Computed values

According to r2SCAN+rVV10, tetragonal ordered LiIn0.5Al0.5Te2 (space group I-4) has a volumetric mass density of 4.43 g/cm³, a signed distance to the hull of all other phases (positive above) of -1 meV per atom and a cohesive energy of the solid of 3.23 eV per atom.
According to r2SCAN, tetragonal Cd1 Pt2 U2 (space group P4/mbm) has a magnetic moment per atom of 0.00 Bohr magnetons per atom.
At the r2SCAN level, tetragonal As1 Fe1 N1 Th1 (space group P4/nmm) shows a magnetic moment per atom of 0.00 Bohr magnetons per atom.
At the r2SCAN+rVV10 level, an Al interstitial defect in tetragonal In2 S1 Se2 (space group I4_1md) (remark: may include the filling of a band, with the framework broken) shows a binding energy of a single interstitial Al atom of 0.14 eV.
At the the study of a defect in HSE06 (with r2SCAN's lattice and size correction) level, vanadium substituting for Si in monoclinic O2 Si1 (space group Cm) shows a HSE06 donor ionization energy of 4.91 eV, an EA − E_VBM of the defect (HSE06) of 4.96 eV and a HSE06-calculated depth ΔE of the deepest defect level from the closer of Ec and Ev of 2.51 eV.
According to r2SCAN+rVV10, the (131) surface of YScAl (space group Cmcm) (remark: perhaps lowered by a distortion) has a surface formation energy of 1.35 J/m^2.
At the the study of a defect (r2SCAN, against HSE06's band edges, with one trapped carrier's self-interaction removed) level, interstitial Li in orthorhombic LaGaO3 (space group Pnma) shows a formation energy of the defect with the Fermi level at mid-gap, under growth conditions that favour it of 2.17 eV and an interstitial E_f at EF = Eg/2 (elemental chemical potential) of 0.64 eV.
At the r2SCAN level, cubic F1 Zr1 (space group Fm-3m) (spin-restricted) shows a volumetric mass density of 6.32 g/cm³, a cohesive energy of the solid of 4.73 eV per atom and an electronic DOS g(EF) of 0.87 per eV per atom.
According to r2SCAN+rVV10, the (100) surface of K2GeSe4 (space group P21/c) has a surface formation energy of 0.17 J/m^2.
According to r2SCAN+rVV10, tetragonal As1 Ga1 (space group I4/mmm) has a modulus of elasticity in shear of 21 GPa and an elastic modulus of 55 GPa. In experiments on As1 Ga1 (F-43m), the shear modulus is 46.6 GPa and the Young's modulus is 116 GPa.
At the PBEsol level, monoclinic Sn5 Te7 (space group C2/m) shows a magnetic moment per atom of 0.00 Bohr magnetons per atom.
According to r2SCAN, Ti6In2O (space group C2/m) has an enthalpy of formation of -0.84 eV per atom.
According to G0W0@r2SCAN, ZnTe (space group F-43m) has a calculated Eg^G₀W₀ of 2.56 eV. When ZnTe (F-43m) is measured, the band gap is 2.26 eV.
According to r2SCAN, tetragonal In2 Sn1 Y1 (space group P4/mmm) has an enthalpy of formation of -0.50 eV per atom.
According to r2SCAN, monoclinic Cr1 Se4 Ti1 (space group P2/m) has a volumetric mass density of 5.22 g/cm³, a signed distance to the hull of all other phases (positive above) of 30 meV per atom, a cohesive energy of the solid of 4.01 eV per atom and an electronic DOS g(EF) of 0.39 per eV per atom.
At the r2SCAN level, tetragonal C25 Hf5 N1 Zr20 (space group I4) (spin-restricted) shows a volume of 12.9 Å³/atom.
At the r2SCAN level, Fe6AlGe (space group P4/mmm) shows a largest atomic magnetic moment of 2.65 Bohr magnetons, a magnetic polarization J of 1.77 T, a modulus of the electron spin polarization P(EF) of 26 % and a min(E_non-FM) − EFM of 114 meV per magnetic atom.
At the r2SCAN level, TiRh4In3 (space group Im-3m) shows a magnetic moment per atom of 0.00 Bohr magnetons per atom.
According to r2SCAN, hexagonal Hf1 N1 (space group P6_3/mmc) (spin-restricted) has a volume of 11.8 Å³/atom. Measurements on Hf1 N1 (Fm-3m) find a volume of 11.53 Å³/atom (diffraction).
At the the study of doping limits (r2SCAN, against HSE06's band edges) level, KSi2N3 (space group Cmc21) shows a depth of the n-type pinning level below the bottom of the conduction band of 2.07 eV and a p-type Fermi level limit above Ev of -0.29 eV.
At the r2SCAN level, tetragonal Ag4 Na8 Rb1 (space group I4/mmm) shows a B0 of 17 GPa.
At the r2SCAN+rVV10 level, triclinic Au1 P1 S4 (space group P-1) shows a B0 of 15 GPa.
At the r2SCAN, with faces that a learned potential relaxed and DFT didn't level, monoclinic BaBiO3 (space group C2/m) shows a formation energy of a 5 nm nanoparticle from MLIP-relaxed slabs (no DFT relaxation) of -1.894 eV per atom.
At the PBEsol level, tetragonal Ca1 Fe4 K1 P4 (space group P4/mmm) shows a volume of 15.6 Å³/atom.